formula	symmetry	system	method	remark	result	experiment
Ni2MnCo2Fe5	P4/mmm	-3% axial strain in the [100] direction	PBEsol	-	lattice constant c 13.44 Å; density 8.658 g/cm³; mean distance to the nearest neighbour 2.416 Å; shortest distance from Mn to its first shell of neighbours 2.424 Å; longest distance from Mn to its first shell of neighbours 2.939 Å; mean transverse strain 1.443 %	-
Al2Zr6CO	C2/m	-	SevenNet-0 (machine-learned potential)	-	volume 17.7 Å³ per atom	-
NiCdAg3Se4	P-43m	alternating spin-up and spin-down (111) planes	RPBE	doubtful	energy relative to the ferromagnetic start -5.06 meV per Ni atom	-
cubic TiBaO3	Pm-3m	+0.75% (001) biaxial strain	PBEsol	-	mean electron mass 0.57 electron masses	unstrained TiBaO3 (P4mm): electron mass 6.5 m_e
ordered Hf0.5Zr0.5SiO4	I-4	+2% strain along [001], no Poisson relaxation	PBE	-	calculated band gap 4.33 eV	-
Zr3HfCN3	R3m	-	PET-OMat-S (machine-learned potential)	-	elastic constant C44 157.0 GPa; Poisson's ratio (Hill average) 0.246; longitudinal speed of sound in a polycrystal 7.016 km/s; transverse speed of sound in a polycrystal 4.073 km/s; elastic Debye temperature 583.3 K	-
Ti3SrBa2O9	Cmm2	-3.6% (010) biaxial strain	PET-OMat-S (machine-learned potential)	doubtful: the cell's symmetry or starting geometry may have kept it from a lower structure	volume 12.4 Å³ per atom	-
TbFe6Al6	Immm	-	PBE	-	volume 14.1 Å³ per atom	-
MoCaSr2O6	Fm-3m	-	PBEsol	-	volume 13.9 Å³ per atom	MoCaSr2O6 (P21/c): volume 13.79 Å³/atom (diffraction)
ordered W0.5Mo0.5O3	Pm	+2.4% axial strain in the [010] direction	GW (G0W0@PBE)	-	calculated band gap 2.44 eV	-
beta′-RuTa	-	-	PBEsol	-	lattice constant a 3.020 Å; lattice constant c 3.390 Å; density 15.15 g/cm³; mean distance to the nearest neighbour 2.726 Å; shortest distance from Ru to its first shell of neighbours 2.726 Å; longest distance from Ru to its first shell of neighbours 3.390 Å	a = 3.02, c = 3.37 Å (diffraction), density 14.83 g/cm³ (L1_0)
antifluorite Mg2Sn	Fm-3m	-	vdW-DF-cx	-	shear modulus (Hill average) 29.63 GPa; Young's modulus (Hill average) 72.33 GPa; elastic constant C11 78.07 GPa; elastic constant C12 25.74 GPa; elastic constant C44 32.18 GPa; Poisson's ratio (Hill average) 0.221	shear modulus 34.2 GPa (single crystal, isotropic average of measured single-crystal elastic constants), C11 82.4 GPa (sound velocities), C12 20.8 GPa (sound velocities), C44 36.6 GPa (sound velocities)